Simulation summary

Formula; Symmetry; System; measured; Method; Theoretical E_gap [eV]
SrAg5; F-43m, No. 216; at 1 GPa; -; r²SCAN+D3(BJ)+SOC; 0.00
TiNi; Pnma; on the lattice of TiIr; unstrained TiNi (austenite, Pm-3m): band gap = 0 eV (metallic, no gap); vdW-DF-cx; 0.00
CdZn4S2Se3; R3m, No. 160; -; -; HSE06; 2.38
Rh2CuSn; Fm-3m; on the lattice of Rh2CuGe; -; rSCAN; 0.00
CaOCl; C2/m; -; -; optB88-vdW; 3.30
LuHBr2; P63/mmc, No. 194; -; -; r²SCAN+D3(BJ); 4.02
TaNb3N4; Cmm2, No. 35; -; -; PBEsol; 0.00
alpha-AgGaO2; R-3m; -3% biaxial strain in the (0001) plane, other dimensions held; unstrained AgGaO2 (R-3m): optical gap = 2.38 eV (optical onset); PBEsol; 0.74
Pt2Zn2Si; P-3m1, No. 164; -; -; r2SCAN; 0.00
YSc2AlN4; Pmmm, No. 47; -; -; AM05; 0.18
VGeO4; I-4, No. 82; -1% uniaxial strain along [001]; -; LDA; 0.00
MgCdSe2; R3m, No. 160; -2.4% uniaxial strain along [0001]; -; HSE06; 2.34
Ni2CuAl3; P-3m1, No. 164; -; -; PBEsol+DMFT; 0.00
TiTa2CN2; P-3m1, No. 164; -; -; HSEsol; 0.00
Mg3Zn3S4Te2; P3m1, No. 156; -; -; MS0; 0.72
MgCo2Al3; P4/mmm, No. 123; -; -; HSE06; 0.00
SrCr2C2; I4/mmm, No. 139; +1% biaxial strain in the (001) plane, other dimensions held; -; PBEsol; 0.00
W3N; P6322, No. 182; -; -; BEEF-vdW; 0.00
ε-Bi2O3; -; -1.5% biaxial strain in the (100) plane; unstrained Bi2O3 (phase not stated): band gap = 2.8 eV (300 K, direct); HSE06; 3.09
Ga2AlB3N2P4; Cm, No. 8; +1.5% biaxial strain in the (001) plane; -; GLLB-SC; 0.55
Cd2MgS2Se; Imm2, No. 44; -; -; SCAN+rVV10; 2.01
BeZnHgTe3; Cc, No. 9; -; -; GLLB-SC; 1.78
CdHgBe2Te4; P3m1, No. 156; -; -; GW (G0W0 from HSE06); 1.62
YZn4Ag; F-43m, No. 216; -; -; HSE06; 0.00